r²SCAN+D3(BJ) run on HfZr3SeTe7 (Pm) finished: V/N = 30 Å³/atom
HSE06 run on CoLu₆Ni₄Rh (I4/mmm, No. 139) finished: near-Fermi-level density of states (DOS, window half-width ≈ 0.4 eV) = 0.417 states/eV per atom, near-EF spin polarization = 16.42 %, highest spin moment of any atom = 1.669 Bohr magnetons
r2SCAN run on strontium disilicide (SrSi₂) (P3̄m1, No. 164) finished: crystal density = 3.384 g/cm3, average nearest-neighbour interatomic distance = 2.674 Å, lattice constant a = 3.975 Å, c-axis lattice parameter = 5.158 Å, shortest Sr nearest-neighbor distance = 3.169 Å [experimental value: SrSi2 (phase not stated): density = 3.35 g/cm³ (cubic)]
MACE-MPA-0 (machine-learned potential) run on Bi₂O₂Sr₅ (P4/mmm, No. 123) finished: GH = 24.49 GPa, modulus of elasticity (Hill average) = 61.76 GPa, elastic modulus C11 = 63.29 GPa, elastic modulus C12 = 40.84 GPa, elastic modulus C13 = 22.73 GPa, elastic modulus C33 = 88.67 GPa
HSE06 run on CaCdNi₂ (R3̄m, No. 166) (remark: without LO-TO splitting) finished: ω_max(Γ) = 227 cm^-1
LDA run on Cl₆GeNa₂Sn (R3, No. 146) finished: calculated band gap = 2.6 eV
PBEsol run on CoPd₃ (Pm3̄m, No. 221) finished: net magnetic moment μ = 0.8 Bohr magnetons per atom [experimental value: CoPd3 (alloy, Fm-3m): saturation moment per atom = 0.85 μB (magnetic induction)]
HSE06 run on cesium hexafluorobromate (CsBrF₆) (R3̄m, No. 166) finished: V/N = 20 Å³/atom [experimental value: CsBrF6 (R-3): volume = 17.48 Å³/atom (diffraction)]
PET-OMat-S (machine-learned potential) run on rhombohedral Bi (R-3m), +0.8% biaxial strain in the (11-20) plane finished: lowest zone-center optical phonon frequency (negative if imaginary) = 79.50 cm^-1
HSE06+D3(BJ) run on MoS₄W (P6̄m2, No. 187) finished: calculated band gap = 1.2 eV [experimental value: MoS4W (alloy, P63/mmc): band gap = 1.4 eV (photoluminescence at ambient conditions)]
r2SCAN run on LaScS2 (P4/mmm) finished: V/N = 22 Å³/atom
r2SCAN run on As₂BiCd₂SbSn₂ (C2, No. 5), -1.2% uniaxial strain parallel to [100] finished: lowest zone-center optical phonon frequency (negative if imaginary) = 33.32 cm^-1